First-principles data

1. CoSi2O5 (space group #12): r2SCAN+U+rVV10 (remark: the magnetic order is undecided) maximum magnetic moment on an individual atom 2.51 Bohr magnetons, magnetization 0.00 T, energy gain of the FM state over the most stable alternative spin configuration 0.0 meV per magnetic atom
2. Pb7EuTh8Cl48 (space group #147): r2SCAN+rVV10 (remark: the magnetic order is undecided) maximum magnetic moment on an individual atom 6.84 Bohr magnetons, magnetization 0.04 T, energy gain of the FM state over the most stable alternative spin configuration 0.0 meV per magnetic atom
3. NaMn4Ge2 (space group P4/nmm): r²SCAN maximum magnetic moment on an individual atom 3.63 Bohr magnetons, magnetization 0.00 T, abs(P(EF)) 3 %, energy gain of the FM state over the most stable alternative spin configuration -140 meV per magnetic atom
4. Fe5Al4O2N3 (space group P-4m2): r²SCAN (remark: the magnetic order is undecided) maximum magnetic moment on an individual atom 2.94 Bohr magnetons, magnetization 1.03 T, abs(P(EF)) 69 %, energy gain of the FM state over the most stable alternative spin configuration 0.0 meV per magnetic atom
5. Y3Co13B2 (space group P6/mmm): r²SCAN maximum magnetic moment on an individual atom 1.92 Bohr magnetons, magnetization 0.88 T, abs(P(EF)) 67 %, energy gain of the FM state over the most stable alternative spin configuration 4 meV per magnetic atom
6. Li2VS2 (space group #164): r²SCAN maximum magnetic moment on an individual atom 2.44 Bohr magnetons, magnetization 0.00 T, energy gain of the FM state over the most stable alternative spin configuration -34 meV per magnetic atom
7. LiAl2V3O8 (space group #166): r²SCAN maximum magnetic moment on an individual atom 1.46 Bohr magnetons, magnetization 0.00 T, energy gain of the FM state over the most stable alternative spin configuration -114 meV per magnetic atom
8. NaCu6Rh9O18 (space group #157): r²SCAN (remark: the magnetic order is undecided) maximum magnetic moment on an individual atom 0.17 Bohr magnetons, magnetization 0.00 T, abs(P(EF)) 3 %, energy gain of the FM state over the most stable alternative spin configuration -1 meV per magnetic atom
9. ScTi2O (space group P4/nmm): r²SCAN maximum magnetic moment on an individual atom 0.82 Bohr magnetons, magnetization 0.00 T, abs(P(EF)) 0.00 %, energy gain of the FM state over the most stable alternative spin configuration -30 meV per magnetic atom
10. Ba2Ni2CuN2 (space group #64): r²SCAN maximum magnetic moment on an individual atom 0.48 Bohr magnetons, magnetization 0.00 T, abs(P(EF)) 0.00 %, energy gain of the FM state over the most stable alternative spin configuration -7 meV per magnetic atom
11. SrCu3Ti4O12 (space group Im-3): r2SCAN+U maximum magnetic moment on an individual atom 0.69 Bohr magnetons, magnetization 0.00 T, energy gain of the FM state over the most stable alternative spin configuration -3 meV per magnetic atom
12. cubic SrVO3: r²SCAN maximum magnetic moment on an individual atom 0.82 Bohr magnetons, magnetization 0.21 T, abs(P(EF)) 99 %, energy gain of the FM state over the most stable alternative spin configuration 4.2 meV per magnetic atom
13. K3Yb(OH)6 (space group #15): r²SCAN (remark: the magnetic order is undecided) maximum magnetic moment on an individual atom 0.93 Bohr magnetons, magnetization 0.06 T, energy gain of the FM state over the most stable alternative spin configuration 0.0 meV per magnetic atom
14. Sc5Co4Ni4Si2 (space group #88): r²SCAN maximum magnetic moment on an individual atom 1.27 Bohr magnetons, magnetization 0.21 T, abs(P(EF)) 12 %, energy gain of the FM state over the most stable alternative spin configuration 6 meV per magnetic atom
15. AuBe5-type ZrNi5: r²SCAN maximum magnetic moment on an individual atom 0.70 Bohr magnetons, magnetization 0.25 T, abs(P(EF)) 61 %, energy gain of the FM state over the most stable alternative spin configuration 66 meV per magnetic atom
16. TaNiBe (space group #74): r²SCAN maximum magnetic moment on an individual atom 0.39 Bohr magnetons, magnetization 0.27 T, abs(P(EF)) 12 %, energy gain of the FM state over the most stable alternative spin configuration 12.1 meV per magnetic atom
17. GaTiTe2 (space group #194): r²SCAN (remark: the magnetic order is undecided) maximum magnetic moment on an individual atom 0.97 Bohr magnetons, magnetization 0.12 T, abs(P(EF)) 91 %, energy gain of the FM state over the most stable alternative spin configuration 5 meV per magnetic atom
18. 1T-NbTe2: r2SCAN+rVV10 (remark: the magnetic order is undecided) maximum magnetic moment on an individual atom 0.21 Bohr magnetons, magnetization 0.00 T, abs(P(EF)) 0.00 %, energy gain of the FM state over the most stable alternative spin configuration -2 meV per magnetic atom
19. MnPd3Zn2 (space group #10): r²SCAN maximum magnetic moment on an individual atom 4.12 Bohr magnetons, magnetization 0.00 T, abs(P(EF)) 0.00 %, energy gain of the FM state over the most stable alternative spin configuration -104 meV per magnetic atom
20. GdIn17As6Se36 (space group P1): r2SCAN+rVV10 (remark: the magnetic order is undecided) maximum magnetic moment on an individual atom 6.98 Bohr magnetons, magnetization 0.05 T, energy gain of the FM state over the most stable alternative spin configuration 0.0 meV per magnetic atom
21. Ti5Hg2Al4 (space group #139): r²SCAN (remark: the magnetic order is undecided) maximum magnetic moment on an individual atom 0.21 Bohr magnetons, magnetization 0.00 T, abs(P(EF)) 0.00 %, energy gain of the FM state over the most stable alternative spin configuration 0.0 meV per magnetic atom
22. Y18FeMo5O36 (space group #147): r2SCAN+U (remark: the magnetic order is undecided) maximum magnetic moment on an individual atom 4.03 Bohr magnetons, magnetization 0.06 T, energy gain of the FM state over the most stable alternative spin configuration -3 meV per magnetic atom
23. KCa11Sb6 (space group I4/mmm): r2SCAN+rVV10 maximum magnetic moment on an individual atom 0.10 Bohr magnetons, magnetization 0.00 T, energy gain of the FM state over the most stable alternative spin configuration 16 meV per magnetic atom
24. GdB2C2 (space group #127): r²SCAN maximum magnetic moment on an individual atom 6.97 Bohr magnetons, magnetization 0.00 T, abs(P(EF)) 0.00 %, energy gain of the FM state over the most stable alternative spin configuration -6 meV per magnetic atom
25. NaTi7V7O24(SO4) (space group #1): r2SCAN+U (remark: the magnetic order is undecided) maximum magnetic moment on an individual atom 1.54 Bohr magnetons, magnetization 0.23 T, energy gain of the FM state over the most stable alternative spin configuration -4 meV per magnetic atom
26. Nb3Co2NiSi3 (space group #62): r²SCAN (remark: the magnetic order is undecided) maximum magnetic moment on an individual atom 0.23 Bohr magnetons, magnetization 0.05 T, abs(P(EF)) 30 %, energy gain of the FM state over the most stable alternative spin configuration 1 meV per magnetic atom
27. ScFe2 (space group #227): r²SCAN maximum magnetic moment on an individual atom 2.46 Bohr magnetons, magnetization 0.89 T, abs(P(EF)) 31 %, energy gain of the FM state over the most stable alternative spin configuration 151 meV per magnetic atom [experiment: ScFe2 (P63/mmc): net moment 0.967 μB/atom (at 4.2 K, by magnetometry)]
28. Hf4CN (space group #164): r²SCAN (remark: the magnetic order is undecided) maximum magnetic moment on an individual atom 0.04 Bohr magnetons, magnetization 0.07 T, abs(P(EF)) 1 %
29. PtAl7F24 (space group #12): r2SCAN0 (remark: the magnetic order is undecided) maximum magnetic moment on an individual atom 0.58 Bohr magnetons, magnetization 0.03 T, energy gain of the FM state over the most stable alternative spin configuration 0.0 meV per magnetic atom
30. CoMoN2 (space group #194): r²SCAN maximum magnetic moment on an individual atom 2.26 Bohr magnetons, magnetization 0.00 T, energy gain of the FM state over the most stable alternative spin configuration -79 meV per magnetic atom
31. Y5Ir2O12 (space group #12): r²SCAN maximum magnetic moment on an individual atom 0.62 Bohr magnetons, magnetization 0.00 T, energy gain of the FM state over the most stable alternative spin configuration -3 meV per magnetic atom
32. AuRh2S4 (space group #10): r2SCAN+rVV10 (remark: the magnetic order is undecided) maximum magnetic moment on an individual atom 0.15 Bohr magnetons, magnetization 0.00 T, abs(P(EF)) 0.00 %, energy gain of the FM state over the most stable alternative spin configuration -1 meV per magnetic atom